First-principles data

HISS gives the (11-20) face of Cd1 Mg1 Se3 Zn1 (P3m1) (t_film = 4.2 Å) an EA of 3.19 eV.
PBEsol+D3(BJ) gives the (110) face of O1 Se1 Zn2 (I-42d) (t_film = 7.2 Å) an EA of 4.37 eV.
sX-LDA predicts that an ultrathin sheet of In1 Si1 Te3 has an EA of 4.54 eV.
LDA predicts that an ultrathin sheet of Al1 In1 Se3 (remark: doubtful) has an EA of 5.35 eV.
r2SCAN predicts that an ultrathin sheet of Ca1 F12 Sb2 has an EA of 5.06 eV.
HSE06 predicts that the (100) surface of GaI2 (C2) (8.2 Å film) has an EA of 3.37 eV.
r2SCAN gives the (11-20) face of N2 Se1 Th2 (P-3m1) (t_film = 6.0 Å) an EA of 2.25 eV.
r2SCAN+rVV10 predicts that the (100) face of Bi2 O2 S1 (Pnnm) (t_film = 7.6 Å) has an EA of 3.14 eV.
r2SCAN gives the (11-20) face of La2 Mg1 Mn1 O6 (R-3) (t_film = 5.5 Å) an EA of 4.27 eV.
r2SCAN predicts that the (010) face of Fe2 O7 P2 (C2/m) (t_film = 11.9 Å) (remark: doubtful: the cells may differ in a second way, such as a distortion that only some of them made, so their differences needn't come from the stated change) has an EA of 3.44 eV.
HSE06 predicts that the (110) face of F6 K1 Rb2 Rh1 (Fm-3m) (t_film = 9.4 Å) has an EA of 1.84 eV.
r2SCAN gives the (110) face of elpasolite-type Cs2NaAlF6 (t_film = 6.1 Å) an EA of 1.15 eV.
MS1 gives the (110) face of Cs1 O1 (Cmce) (t_film = 13.3 Å) an EA of 0.61 eV.
LDA predicts that the (100) face of Ag1 Bi1 Cl6 Rb2 (I4/m) (t_film = 3.7 Å) has an EA of 5.41 eV.
rev-vdW-DF2 predicts that an ultrathin sheet of 2H-WS2 (2-layer stack) has an EA of 4.14 eV. In the lab, WS2 (R3m) shows an electron affinity of 3.62 eV (film, 1 layer, inverse photoemission with UPS).
r2SCAN+SOC gives the (11-20) face of Cd1 Pb3 S2 Se2 (R-3m) (t_film = 10.4 Å) an EA of 4.41 eV.
r2SCAN+D3(BJ) gives an ultrathin sheet of Hf3 S5 Se5 Ti2 (Cm) (2-layer stack) an EA of 5.54 eV.
PBEsol predicts that the (11-20) surface of CaPdSeO6 (P312) (5.0 Å film) has an EA of 5.96 eV.
r2SCAN gives a neutral fluorine monovacancy in a sheet of Br2 F1 Y1 (supercell of 36 atoms) an EA of 3.52 eV.
HSE06 gives the (11-20) face of Cd3 S1 Se4 Zn2 (R3m) (t_film = 6.2 Å) an EA of 3.72 eV.
PBEsol gives the (10-10) face of Cd2 Mg1 S6 Zn3 (P31m) (t_film = 11.7 Å) an EA of 3.93 eV.
MS-B86bl gives the (010) face of Br10 Ni1 Y6 (P-1) (t_film = 8.1 Å) an EA of 3.03 eV.
r2SCAN+D3(BJ) predicts that an ultrathin sheet of Sb2 Se1 Te2 (P2/m) (2-layer stack) has an EA of 4.47 eV.
HLE17 gives the (010) face of Cs2 Pd1 Sb2 (Cmcm) (t_film = 7.5 Å) an EA of 1.82 eV.
r2SCAN gives the (10-11) face of O6 Os2 Sr1 (P-31m) (t_film = 6.8 Å) an EA of 3.89 eV.
HSE06 gives the (101) surface of CaCl2 (P42/mnm) (3.5 Å film) an EA of 1.91 eV.
SCAN gives an ultrathin sheet of Cl1 Sb1 Se1 (P63mc) (1L nanosheet) (remark: doubtful) an EA of 5.31 eV.
optB88-vdW predicts that a (110) surface slab of Au4 Si1 (about 8 Å thick, with silver in place of the outermost gold) has an EA of 4.21 eV.
HSEsol predicts that the (110) face of As2 Ba1 Ca1 Zn1 (Cmc21) (t_film = 8.4 Å) has an EA of 1.67 eV.
LDA predicts that the (001) face of Ag1 Cl2 Cs1 (Cmcm) (t_film = 11.1 Å) has an EA of 3.22 eV.
HSE12 gives the (010) face of As1 Ga2 P1 (P21/m) (t_film = 17.6 Å) an EA of 3.98 eV.
r2SCAN predicts that the (010) surface of CdHgZnSe3 (Cm) (4.2 Å film) has an EA of 3.80 eV.